First-principles data

1. CdC2N2S2 [C2/c], on the lattice of CaC2N2S2: r2SCAN effective mass of electrons 0.77 m₀
2. RuNi2Ga [P4/mmm]: PBEsol+SOC D(E) averaged from about 0.2 eV below to about 0.2 eV above EF 1.255 states/eV per atom, maximum local spin moment 0.122 μ_B, largest orbital moment magnitude on any atom 0.012 μ_B
3. CBrAs [R3m], -1.5% biaxial strain in the (0001) plane: rVV10 calculated lowest direct bandgap 2.546 eV
4. Bi2O2Se [I4/mmm], +1.5% uniaxial strain along [100], other dimensions held: PBEsol (remark: doubtful: the gap is so narrow that the bands may be inverted) effective mass of electrons 0.15 m₀ [measured: unstrained Bi2O2Se (I4/mmm): electron mass = 0.37 m_e (along c)]
5. LuInSc2Tl4Se8 [C2/m]: BLYP calculated VBM–CBM gap 0.00 eV
6. W2Mn3Co [R-3m]: PBEsol average volume per atom 11.9 Å³/atom
7. MnPdO4 [P21/c]: HSE06 calculated VBM–CBM gap 1.48 eV
8. Ag4AuSnSb2 [P-4m2]: r2SCAN average volume per atom 20.7 Å³/atom
9. Gd2MoO6 [I-42m]: PET-OMat-S (machine-learned potential) average volume per atom 15.0 Å³/atom
10. VO2(R), +2.4% uniaxial strain along [110]: SevenNet-l3i5 (machine-learned potential) E(ε) − E(0) 5.576 meV per atom, uniaxial stress (tension positive) 6.462 GPa
11. ZrPd2Si3 [I4/mmm], on the lattice of ZrNi2Si3: PBEsol D(E) averaged from about 0.4 eV below to about 0.4 eV above EF 0.307 states/eV per atom
12. Ba3In2O5Se [P4/mmm]: LDA (remark: doubtful: the gap is so narrow that the bands may be inverted) effective mass of electrons 0.15 m₀